Simulation summary

Task: estimate the PET-OMat-S (machine-learned potential) result for epsilon-TiH2 [I4/mmm] (+1% biaxial strain in the (110) plane).
Answer: total energy per atom referenced to zero strain 0.080 meV atom⁻¹ and mean in-plane stress (negative in compression) 0.112 GPa

Task: estimate the WC+SOC result for cubic CdSe [Fm$\bar{3}$m, #225] (remark: doubtful).
Answer: near-Fermi-level density of states (DOS, window half-width ≈ 0.2 eV) 0.206 states/eV per atom

Task: estimate the MACE-MPA-0 (machine-learned potential) result for tetragonal CaO$_6$PbTi$_2$ [P4/mmm, #123].
Answer: mean atomic volume 12.1 A^3/atom

Q: What does GGA-PBEsol give for InCu7O4 [C2/m] (remark: doubtful: the gap is so narrow that the bands may be inverted)?
A: The m$_e$* is 0.16 mₑ.

Q: What does PET-MAD-S 1.6 (machine-learned potential) give for rhombohedral Ag$_2$I$_3$ [R$\bar{3}$c, #167] (under an applied pressure of 4 GPa)?
A: The mean atomic volume is 28.9 A^3/atom.

Q: What does PBE+D3(BJ) give for monoclinic MoReSe$_8$W$_2$ [Pm, #6] (ε = +2.4% along [100], all other strain components zero)?
A: The average nearest-neighbor distance is 2.537 angstrom, the shortest Mo–X distance (X in the first shell) is 2.493 angstrom and the maximum distance from Mo to its first-shell neighbors is 2.862 angstrom.

Q: What does PET-OMAD-S (machine-learned potential) give for cubic AgAuZn$_2$ [Fm$\bar{3}$m, #225]?
A: The K$_0$ is 119 GPa.

Q: What does MACE-MPA-0 (machine-learned potential) give for GaAl2BP4 [Cm]?
A: The mean atomic volume is 18.3 A^3/atom.

Q: What does rVV10 give for SiSI2 [C2/m]?
A: The lattice constant a is 14.93 angstrom, the b lattice parameter is 3.642 angstrom, the c lattice constant is 11.02 angstrom, the crystallographic density D$_x$ is 4.020 g/cm3, the average nearest-neighbor distance is 2.439 angstrom and the ∠(a, c) of the conventional cell is 120.0 °.

Q: What does MACE-MPA-0 (machine-learned potential) give for tetragonal ordered AuGa$_{0.5}$Al$_{0.5}$S$_2$ [I$\bar{4}$, #82]?
A: The formation energy from the elements is -0.48 eV/atom.

Q: What does LDA give for cubic Ca$_3$I$_3$P [Pm$\bar{3}$m, #221]?
A: The computed bandgap is 1.21 eV.

Task: estimate the PBE+SOC result for rhombohedral ordered Ga$_{0.5}$Al$_{0.5}$P [R3m, #160] (+3% [1$\bar{1}$00] uniaxial strain) (remark: doubtful).
Answer: m$_e$* 0.14 mₑ

Task: estimate the GGA-PBE result for monoclinic Al$_2$GaN$_3$ [Pm, #6] (ε = +1% along [010], all other strain components zero).
Answer: m$_e$* 0.26 mₑ

Q: What does GGA-PBEsol give for YAlN2 [P4/mmm]?
A: The C13 is 101.8 GPa, the C33 is 364.4 GPa, the C44 is 147.3 GPa, the Voigt-Reuss-Hill Poisson ratio ν$_{VRH}$ is 0.201, the aggregate compressional wave velocity V$_P$ is 8.627 km/s and the v$_t$ (polycrystal) is 5.280 km/s.

Task: estimate the GGA-PBE result for orthorhombic OSTa [Cmmm, #65] (under an applied pressure of 4 GPa).
Answer: near-Fermi-level density of states (DOS, window half-width ≈ 0.2 eV) 0.493 states/eV per atom

Task: estimate the vdW-DF result for LiTiO2 [P4/mmm].
Answer: formation energy from the elements -2.83 eV/atom

Task: estimate the GGA-PBE result for calcite-type CO$_3$Zn.
Answer: m$_e$* 0.69 mₑ

Q: What does HSE06 give for HfPtSe4 [P2/m]?
A: The computed bandgap is 0.52 eV.

Q: What does GGA-PBEsol give for hexagonal Co$_6$Ge$_6$Ti [P6/mmm, #191] (under biaxial strain of -2% in the (11$\bar{2}$0) plane)?
A: The ε$_{zz}$ (z normal to the (11$\bar{2}$0) plane) is 1.479 %.

Task: estimate the LDA result for monoclinic CGe$_3$Si$_3$ [Cm, #8] (-2% [001] uniaxial strain).
Answer: near-Fermi-level density of states (DOS, window half-width ≈ 0.4 eV) 0.069 states/eV per atom

Task: estimate the GGA-PBE result for tetragonal PbSn [I$\bar{4}$m2, #119] (under an applied pressure of 2 GPa).
Answer: lattice constant a 6.028 angstrom, c lattice constant 3.258 angstrom, crystallographic density D$_x$ 9.140 g/cm3, average nearest-neighbor distance 3.122 angstrom, shortest Pb–X distance (X in the first shell) 3.122 angstrom and maximum distance from Pb to its first-shell neighbors 3.258 angstrom

Task: estimate the GGA-PBEsol result for Ti [Im-3m].
Answer: near-Fermi-level density of states (DOS, window half-width ≈ 0.2 eV) 2.159 states/eV per atom and average v$_F$ 3.111 10⁵ m/s

Task: estimate the GGA-PBEsol result for orthorhombic IrO$_5$W [Amm2, #38] (under biaxial strain of +0.8% in the (001) plane).
Answer: mean atomic volume 13.2 A^3/atom

Task: estimate the PBE+U result for cubic MgMn$_4$Ni$_3$O$_{12}$ [Im$\bar{3}$, #204].
Answer: formation energy from the elements -1.65 eV/atom

Q: What does PBE+D3(BJ) give for trigonal SSeSn [P3m1, #156]?
A: The mean atomic volume is 24.0 A^3/atom.

Task: estimate the PBE+U result for orthorhombic AuGdGe$_3$ [Cmmm, #65].
Answer: magnetic moment 0.00 Bohr magnetons per atom

Task: estimate the HSE06@PBE result for cubic Cl$_6$Na$_2$Sn [Fm$\bar{3}$m, #225].
Answer: computed lowest direct band-gap energy E$_{dir}$ 3.675 eV

Task: estimate the GGA-PBEsol result for anti-CdCl2-type Cs2O [R-3m].
Answer: mean atomic volume 33.8 A^3/atom
Experiment gives it a volume of 33.10 Å³/atom (diffraction).

Task: estimate the rev-vdW-DF2 result for hexagonal Mo$_3$Te$_8$V [P$\bar{6}$m2, #187] (under biaxial strain of -1.5% in the (0001) plane).
Answer: mean atomic volume 24.7 A^3/atom

Q: What does r2SCAN+D3(BJ) give for AuP2SbSe6 [C2]?
A: The mean atomic volume is 25.5 A^3/atom.

Q: What does HSE06@PBE give for tetragonal HfO$_4$Si [I4$_1$/a, #88] (in the HfGeO$_4$ lattice)?
A: The computed lowest direct band-gap energy E$_{dir}$ is 6.786 eV.

Q: What does AM05 give for Zn2SSe [P3m1] (+2% biaxial strain in the (0001) plane)?
A: The computed bandgap is 1.71 eV.